{"formula": "HP-bismuth trioxide", "sg": "P31c, #159", "measured": "bulk modulus 32.8 GPa (equation of state from high-pressure diffraction)", "xc": "r²SCAN", "K0 [GPa]": 42}
{"formula": "Y2BiTe4", "sg": "Imma, #74", "xc": "r2SCAN+rVV10", "K0 [GPa]": 41}
{"formula": "HoRuGe", "sg": "Pnma", "xc": "r²SCAN", "K0 [GPa]": 136}
{"formula": "NaLuO2", "sg": "R-3m", "xc": "r²SCAN", "K0 [GPa]": 98}
{"formula": "Al2WN4", "sg": "I-42d, #122", "xc": "r²SCAN", "K0 [GPa]": 191}
{"formula": "Bi2O3F", "sg": "Amm2, #38", "xc": "r2SCAN+rVV10", "K0 [GPa]": 119}
{"formula": "VS3", "sg": "P1", "xc": "r²SCAN", "K0 [GPa]": 24}
{"formula": "Ta5Ir3O", "sg": "P6_3/mcm, #193", "xc": "r²SCAN", "K0 [GPa]": 286}
{"formula": "Ca4SnTe5", "sg": "P-3m1", "xc": "r²SCAN", "K0 [GPa]": 40}
{"formula": "SrGaSn", "sg": "P6_3mc, #186", "xc": "LDA", "K0 [GPa]": 47}
{"formula": "NbBeB", "sg": "P6_3/mmc, #194", "xc": "r²SCAN", "K0 [GPa]": 235}
{"formula": "SbBO4", "sg": "I4_1/amd, #141", "xc": "r²SCAN", "K0 [GPa]": 242}
{"formula": "ScTc2", "sg": "P6_3/mmc, #194", "xc": "r²SCAN", "K0 [GPa]": 199}
{"formula": "PtTe", "sg": "P63mc", "xc": "r2SCAN+D4", "K0 [GPa]": 55}
{"formula": "BiB2S4", "sg": "P4/nnc, #126", "xc": "r²SCAN", "K0 [GPa]": 40}
{"formula": "SrCa6Pd3O12", "sg": "C2", "xc": "r²SCAN", "K0 [GPa]": 118}
{"formula": "KCd6ScTe8", "sg": "P-3m1, #164", "xc": "r2SCAN+rVV10", "K0 [GPa]": 39}
{"formula": "Ag2BeSiO4", "sg": "C222_1, #20", "xc": "r²SCAN", "K0 [GPa]": 140}
{"formula": "Pt2TiO6", "sg": "Pmn21", "xc": "r2SCAN+U", "K0 [GPa]": 236}
{"formula": "Gd2MnN2", "sg": "I4/mmm, #139", "xc": "r²SCAN", "K0 [GPa]": 133}
{"formula": "GaGe6As", "sg": "I-42m, #121", "xc": "r²SCAN", "K0 [GPa]": 68}
{"formula": "MnTiGeO5", "sg": "Pnma", "xc": "r2SCAN+U", "K0 [GPa]": 119}
{"formula": "gamma-LiFeO2", "sg": "I41/amd", "measured": "LiFeO2 (disordered rock salt, Fm-3m): bulk modulus 152.8 GPa (300 K, synchrotron powder XRD)", "xc": "r2SCAN+U", "K0 [GPa]": 140}
{"formula": "MgAl3Si5", "sg": "P-43m, #215", "xc": "r²SCAN", "K0 [GPa]": 75}
{"formula": "Y2PaCo2", "sg": "C2/c, #15", "xc": "GGA-PBEsol", "K0 [GPa]": 91}
{"formula": "Sc2Tc2C3", "sg": "C2/m, #12", "xc": "r²SCAN", "K0 [GPa]": 182}
{"formula": "ordered Sr0.5Ca0.5NiH3", "sg": "P4/mmm, #123", "xc": "r²SCAN", "K0 [GPa]": 94}
{"formula": "Ga4SnSb3", "sg": "I-42m", "xc": "r²SCAN", "K0 [GPa]": 50}
{"formula": "Cs2CdGeSe4", "sg": "I-42m, #121", "xc": "r2SCAN+rVV10", "K0 [GPa]": 24}
{"formula": "Ta4GeC3", "sg": "P6_3/mmc, #194", "xc": "r2SCAN+rVV10", "K0 [GPa]": 271}
{"formula": "MgFeH3", "sg": "Pm-3m", "xc": "r²SCAN", "K0 [GPa]": 125}
{"formula": "RuGaAl", "sg": "Fdd2, #43", "xc": "r²SCAN", "K0 [GPa]": 184}